First-principles data

We ran HSE06+D3 on triclinic Hg7InS6Cl5 (P-1) and found that its enthalpy of formation is -0.59 eV atom⁻¹.
When monoclinic nickel diphosphide (C2/c) is calculated with MS2, the lattice parameter a is 6.435 Å, the cell parameter along the b axis is 5.597 Å, the c-axis lattice parameter is 5.597 Å and the beta is 120.53 deg. Measurements on it find a = 6.374, b = 5.616, c = 5.629 Å (single crystal, 100 K, single-crystal X-ray diffraction, on the paper's own axes).
When alpha-terbium is calculated with r2SCANh (remark: 4f moments left out), the spin moment per Tb atom is 0.40 μ_B. Experiment gives Tb (P63/mmc) an ordered moment of 9.5 μB (hcp, for Tb, neutron diffraction).
When PdIn (Pm-3m) is calculated with optB86b-vdW, the lattice parameter a is 3.273 Å. When it is measured, a = 3.243 Å.
When orthorhombic BiMn2O5 (Pbam) is calculated with rev-vdW-DF2, the enthalpy of formation is -1.75 eV atom⁻¹.
We ran OFR2 on galena (PbS) (Fm-3m) and found that its lattice parameter a is 5.912 Å. Measurements on it find a = 5.94 Å (cubic).
We ran PBE0 on cubic Laves phase SmRh2 (remark: 4f moments left out) and found that its net magnetic moment μ is 0.00 μ_B/atom. Experiment gives it a saturation moment per atom of 0.177 μB (cubic Laves).
When dimorphite (tetraarsenic trisulfide) (Pnma) is calculated with HSE06+D3, the lattice parameter a is 8.864 Å, the cell parameter along the b axis is 7.678 Å and the c-axis lattice parameter is 10.002 Å. In the lab, it shows a = 9.12, b = 7.99, c = 10.1 Å (diffraction, on the paper's own axes).
When natalyite (NaVSi2O6) is calculated with HSE06+D3, the calculated direct gap E_g^dir is 3.38 eV.
We ran LAK on Ca2Fe2O5 (Pnma) and found that its shear modulus (isotropic average) is 59.1 GPa, its isotropic modulus of elasticity E is 155 GPa, its aggregate Poisson's ratio is 0.308, its C11 is 208 GPa, its C12 is 92.0 GPa and its C13 is 93.8 GPa.
When orthorhombic germanium disulfide is calculated with vdW-DF3-opt2, the calculated direct gap E_g^dir is 2.25 eV.
We ran revTPSS on CrB-type ZrPt and found that its average volume per atom is 18.8 Å^3/atom. In experiments on ZrPt (Pm-3m), the volume is 18.13 Å³/atom (diffraction).
We ran HSE06+D3 on szomolnokite (FeSO4·H2O) (C2/c) (remark: D3 may have made this false; in its own antiferromagnetic order) and found that its net magnetic moment μ is 0.00 μ_B/atom.
We ran rev-vdW-DF2 on cubic chromium (Im-3m) and found that its longitudinal elastic wave velocity is 7.20 km s⁻¹, its transverse acoustic velocity is 4.15 km s⁻¹ and its characteristic Debye temperature Θ is 602 K. As measured, it has a longitudinal speed of sound of 6.61 km/s, a transverse speed of sound of 4.03 km/s (isotropic) and a Debye temperature of 630 K (calorimetric, low-temperature limit).
When orthorhombic Cs2ZnGe3Te8 (P2_12_12_1) is calculated with DFT-LDA, the lattice parameter a is 7.993 Å, the cell parameter along the b axis is 12.628 Å and the c-axis lattice parameter is 18.409 Å. As measured, Cs2ZnGe3Te8 (P212121) has a = 8.134, b = 13.114, c = 18.826 Å (293 K, diffraction, on the paper's own axes).
When monoclinic Ba2CuTeO6 (C2/m) (using the r²SCAN-relaxed structure) is calculated with B3LYP, the calculated electronic band gap is 3.44 eV.